## CdZnSSe [P3m1, #156], Se-site Sb (Sb(Se)), 1 in every 9, with -1.5% equibiaxial strain parallel to (0001) in the ordered crystal's frame
LDA results
unit cell dimension a: 3.895 Å
c-axis length: 6.830 Å
⟨d⟩ from the doped site to its 4 NNs: 2.620 Å
relative change in mean atomic volume: 1.083 %

## PdNiIn3 [P3m1], (11-20) surface, 8.9 Å film
r2SCAN results
remark: doubtful: it includes the strain energy of another functional's geometry
surface energy per unit area: 0.96 J/m^2

## TaNbN2 [P-6, #174], N-site C (C(N)), 1-in-18 replacement
r2SCAN results
D(E) averaged from about 0.4 eV below to about 0.4 eV above E_F: 0.090 states/eV per atom

## MgGeO3 ilmenite (0001) surface, 18.3 Å slab
rigid-ion Morse (force field) results
surface energy per unit area: 1.22 J/m^2

## SrZn2Sb2 (11-20) surface [P-3m1, #164], 6.8 Å slab
PBE results
theoretical minimum direct band gap: 0.646 eV
experiment: bulk SrZn2Sb2 (P-3m1): band gap 0.27 eV (polycrystal, thermal gap from the Seebeck maximum)

## InSb3Te6 [R3m, #160], Te-site I (I(Te)) (site 2 of 6), 1-in-24 replacement
r2SCAN results
remark: doubtful: it includes the strain energy of another functional's geometry
substitution energy: -0.04 eV

## Ba2In2O5 [Ima2]
SevenNet-0 (machine-learned potential) results
V/N: 17.7 Å³ per atom
experiment: volume 16.97 Å³/atom (diffraction)

## MgZn3O4 [P3m1, #156], neutral Zn-on-Mg antisite (Zn(Mg)), simulation box of 32 atoms
r2SCAN results
average outward displacement of the defect's nearest neighbors: 0.013 Å
greatest distance moved by any host atom: 0.021 Å